wolframite-type GaO$_{4}$Ta | B3LYP | lowest zone-center optical phonon frequency (negative if imaginary) 113.9 cm⁻¹
r-BN, biaxial ε$_{∥}$ = +2%, (0001) plane | rev-vdW-DF2 | lowest zone-center optical phonon frequency (negative if imaginary) 747.5 cm⁻¹
HfAg2Au (I4/mmm) | MACE-MPA-0 (machine-learned potential) | arithmetic mean of the Voigt and Reuss shear moduli 32.77 GPa | modulus of elasticity (Hill average) 90.35 GPa | elastic constant C$_{11}$ 154.9 GPa | elastic constant C$_{12}$ 121.4 GPa | elastic constant C$_{13}$ 106.1 GPa | elastic constant C$_{33}$ 143.6 GPa
CoGaRuTi (F$\bar{4}$3m, no. 216) | LDA (remark: without LO-TO splitting) | top zone-centre optical mode 267 cm⁻¹
Cd$_{3}$Mg$_{3}$Se$_{2}$Te$_{4}$ (P3m1, no. 156), biaxial ε$_{∥}$ = -0.5%, (0001) plane | PBEsol+D3(BJ) | calculated direct gap E$_{g}$,dir 0.824 eV
C$_{2}$NTaTi$_{2}$ (P3m1, no. 156) | MACE-MPA-0 (machine-learned potential) | lowest zone-center optical phonon frequency (negative if imaginary) 111.0 cm⁻¹
B$_{3}$NiPt$_{2}$ (C2/m, no. 12) | PBEsol | longitudinal sound velocity v$_{l}$ (polycrystalline) 4.994 km/s | S-wave velocity of the polycrystalline material 2.404 km/s | elastic-constant Debye temperature T$_{D}$ 367.8 K
Ti2SiSb3 (P-4m2) | PBEsol | basal-plane ρλ 17.82 10⁻¹⁶ Ω m² | product of resistivity and electron mean free path along the c direction 86.47 10⁻¹⁶ Ω m² | polycrystalline Poisson's ratio ν (Hill average) 0.213 | longitudinal sound velocity v$_{l}$ (polycrystalline) 5.433 km/s | S-wave velocity of the polycrystalline material 3.280 km/s | elastic-constant Debye temperature T$_{D}$ 402.5 K
NbPtCuAl (F-43m) | LDA | DOS within ~0.2 eV of E$_{F}$ 0.588 states/eV per atom | Fermi velocity averaged over the Fermi surface 4.163 10⁵ m/s
C$_{2}$F$_{4}$ (P2$_{1}$/c, no. 14), at a pressure of 3 GPa | rVV10 (remark: without LO-TO splitting) | top zone-centre optical mode 1850 cm⁻¹
Cs$_{2}$Se$_{3}$Sn (Cmcm, no. 63) | r2SCAN (remark: doubtful) | hole conductivity effective mass (directional harmonic mean) 0.611 m_e
dhcp Au | HSE06 (remark: without LO-TO splitting) | top zone-centre optical mode 139 cm⁻¹
CLiSc (F$\bar{4}$3m, no. 216) | PET-OMat-S (machine-learned potential) | K$_{0}$ 115 GPa
CuLaO$_{2}$ (P6$_{3}$/mmc, no. 194) | r2SCAN | average volume per atom 18.1 A^3/atom [expt.: CuLaO2 (R-3m): volume = 18.10 Å³/atom (diffraction)]
In$_{2}$Pd$_{3}$W (P4/mmm, no. 123) | PET-OMat-S (machine-learned potential) | lowest zone-center optical phonon frequency (negative if imaginary) 51.36 cm⁻¹
CCa$_{2}$Cl$_{2}$N$_{2}$ (C2/m, no. 12) | PET-OMAD-S (machine-learned potential) | lowest zone-center optical phonon frequency (negative if imaginary) 121.8 cm⁻¹ | average κ$_{L}$ at 300 K 4.153 W m-1 K-1 | Tr(κ$_{L}$)/3 at 300 K with zero isotopic mass variance 4.215 W m-1 K-1